DFT results

| formula | symmetry | case | experimental value | method | remark | result |
|---|---|---|---|---|---|---|
| YbZn2As2 | P-3m1 | - | - | r²SCAN | - | ΔEf -0.80 eV/atom |
| CrPtSbO₆ | P4₂nm | (210) face | - | r²SCAN | may be polar | surface energy per unit area 1.56 J m⁻² |
| monoclinic rubidium molybdate | - | - | - | r²SCAN | - | shear modulus of elasticity 10 GPa; elastic modulus 27 GPa |
| Ta₂Te₃ | C2/m | - | volume = 25.83 Å³/atom (diffraction) | rev-vdW-DF2 | - | mean atomic volume 26.2 Å³ per atom |
| GaIn₃P₄ | I4̄2m | - | - | derived from HSE06, and from the study of doping limits (r2SCAN+rVV10, against HSE06's band edges) | - | Fermi energy range ΔEF between the two doping limits 2.63 eV |
| Cu₃TbTe₃ | R3̄ | (0001) face | - | r²SCAN | 4f levels left out | ionization potential (IP) 4.93 eV |
| ZnGa3ON3 | P3m1 | - | - | r2SCAN+rVV10 | - | shear modulus of elasticity 92 GPa; elastic modulus 238 GPa |
| W₂NiLi₂O₈ | P1̄ | (1̄11) face | - | r2SCAN+U | - | adsorption energy of H₂O at a cation site -0.94 eV; adsorption energy of CO at a cation site -0.33 eV; relative energy of adsorption ΔEad(CO) − ΔEad(H₂O) at a surface metal or metalloid ion 0.61 eV |
| Hf₃PN | Cmcm | (131) face | - | r²SCAN | - | surface energy per unit area 1.95 J m⁻² |
| Hf₂CuTlSe₅ | Cmcm | - | - | r2SCAN+rVV10 | - | shear modulus of elasticity 22 GPa; elastic modulus 55 GPa |
| Al₄PbCaO₈ | Imm2 | - | - | r²SCAN | - | ρ 4.46 g cm⁻³; energy relative to the most stable decomposition products 24 meV atom⁻¹; atomization energy per atom 6.00 eV/atom |
| Sc2AsS | Pnma | - | - | r²SCAN | - | ρ 4.15 g cm⁻³; energy relative to the most stable decomposition products 53 meV atom⁻¹; atomization energy per atom 5.30 eV/atom; density of states at the Fermi level 0.40 per eV per atom |
| thiogallate-type cadmium aluminum selenide | - | - | volume = 25.20 Å³/atom (diffraction) | r²SCAN | - | mean atomic volume 26.1 Å³ per atom |
| Hf2MoIn | Fm-3m | - | - | r²SCAN | - | mean atomic volume 19.7 Å³ per atom |
| GaPdEr | Pnma | (101) face | - | RPBE | on (101), next to Er and Pd | RPBE energy of O₂ fragments coadsorbed on neighboring sites -5.99 eV |
| AlZr₄N₂ | Cmcm | - | - | r2SCAN+rVV10 | - | ρ 6.33 g cm⁻³; energy relative to the most stable decomposition products 54 meV atom⁻¹; atomization energy per atom 6.65 eV/atom; density of states at the Fermi level 0.37 per eV per atom |
| ScCaO₂Cl | C2/m | - | - | r²SCAN | - | theoretical VBM–CBM gap 5.41 eV |
| CdMgTe₂ | P4̄m2 | - | - | HSE06 | - | theoretical minimum vertical gap between the valence and conduction bands 2.31 eV; theoretical SOC-corrected band gap 2.02 eV |
| Ba₄H₆O | P6₃mc | (0001) face | - | r²SCAN | - | surface energy per unit area 0.40 J m⁻² |
| HfZr2C2 | C2/c | (11-1) surface | - | r²SCAN | - | E_vac − EF 3.37 eV |
| Al₃Pd₂Ba | P6/mmm | - | - | r2SCAN+rVV10 | - | theoretical VBM–CBM gap 0.00 eV |
| Ba3CaTa2O9 | P-3m1 | - | - | HSE06 (on a learned potential's structures, which DFT didn't relax again where its forces were small, with any size correction from that potential's own relaxations, and in HSE06's lattice) | here with no correction for the supercell's size | copper interstitial migration energy along the most favorable pathway (HSE06) 1.011 eV |
| Sn₄TeSe₃ | Pm | - | - | HSE06 | - | theoretical VBM–CBM gap 0.80 eV |
| antifluorite Li2Se | Fm-3m | (110) surface | - | r2SCAN+rVV10 | - | surface energy per unit area 0.55 J m⁻² |
| Bi₂Cs₃I₆Cl₃ | P3̄m1 | - | - | r2SCAN+rVV10 | - | ΔEf -1.32 eV/atom |
| InDy₂Si₂ | Pbam | - | - | r²SCAN | - | shear modulus of elasticity 47 GPa; elastic modulus 118 GPa |
| Sc3Zr2N4 | R-3m | - | - | r²SCAN | - | γ (most stable face and termination, N-rich limit) 1.51 J m⁻²; Φ (lowest-energy face, lowest-energy termination, N-rich limit) 4.44 eV |
| NaCl-type scandium monocarbide | - | - | density = 3.59 g/cm³ | r²SCAN | - | ρ 3.70 g cm⁻³; atomization energy per atom 6.07 eV/atom; density of states at the Fermi level 0.676 per eV per atom |
| Ta₄N₅ | I4/m | - | - | r²SCAN | - | ΔEf -1.27 eV/atom |
| palladium sulfite (PdSO₃) | P2₁/m | - | - | r2SCAN+rVV10 | - | ρ 4.44 g cm⁻³; energy relative to the most stable decomposition products 53 meV atom⁻¹; atomization energy per atom 4.17 eV/atom |
| Rh₂HoGe₂ | I4/mmm | (103) face | - | r²SCAN | - | surface energy per unit area 1.32 J m⁻² |
| CoFe₃Hf₂ | P6₃/mmc | - | - | r²SCAN | - | maximum local moment m_max 2.55 μB; μ_0M_s 0.98 T; Fermi-level spin polarization magnitude 14 %; min(E_non-FM) − EFM 120 meV per magnetic atom |